Simulation summary

crystal; space group; system; functional; remark; result; lab value
MnFeSeTe; Pmm2, no. 25; two-dimensional structure, 3 ML; PBE+D3(BJ); -; calculated VBM–CBM gap 0.00 eV; -
Co2NiSi6 (11-20); P-3m1, no. 164; 7.5 Å thick layer; DFT (PBEsol); -; density of states within about 0.2 eV of the Fermi energy 0.531 states/eV per atom; -
silicon dioxide; -; (110)-oriented film, ~11 Å thick, outermost O replaced by S; DFT (PBE); -; electron affinity χ 3.43 eV; -
YLuNb2O8; P1, no. 1; -; DFT (PBE); -; energy of mixing ΔE_mix (reference states: YNbO4 and LuNbO4, both in space group P21) 1.825 meV per atom; -
Hf3ZrCN; Amm2; (010) surface, 15.1 Å film; DFT (PBEsol); -; density of states within about 0.2 eV of the Fermi energy 0.620 states/eV per atom; -
ordered MoS1.5Se0.5; P21/m, no. 11; P at the S position (site 3 of 3), x_P = 8.33%; rev-vdW-DF2; doubtful; calculated max. energy gap near E_F 0.532 eV; MoS1.5Se0.5 (alloy, P63/mmc): optical gap 1.79 eV (1 layer, photoluminescence)
Hf2TiMoC4; C2/m; (010) surface, 7.9 Å film; r2SCAN meta-GGA; -; density of states within about 0.2 eV of the Fermi energy 0.311 states/eV per atom; -
ordered Ga0.5Al0.5N; -; (11-20)-oriented film, ~8 Å thick, outermost Ga replaced by B; DFT (PBE); -; ionization potential 5.29 eV; -
ordered PtGe0.5Si0.5 (010); Pmc21, no. 26; 18.0 Å thick layer; DFT (PBEsol); -; "average nearest-neighbor distance ⟨d_NN⟩ 2.415 Å; distance between the top and bottom atomic planes of the slab 16.56 Å; shortest interatomic distance 2.332 Å"; -
Ta2NbGe6; C222; (001) surface, 13.6 Å film; DFT (PBE); -; WF 4.38 eV; -
Ti2HfCN2 (010); Imm2, no. 44; 8.7 Å thick layer; DFT-LDA; -; WF 3.41 eV; -
HfZrO4; Pc; (010) surface, 5.2 Å film; r2SCAN meta-GGA; -; "average nearest-neighbor distance ⟨d_NN⟩ 1.995 Å; distance between the top and bottom atomic planes of the slab 4.500 Å; shortest interatomic distance 1.993 Å"; -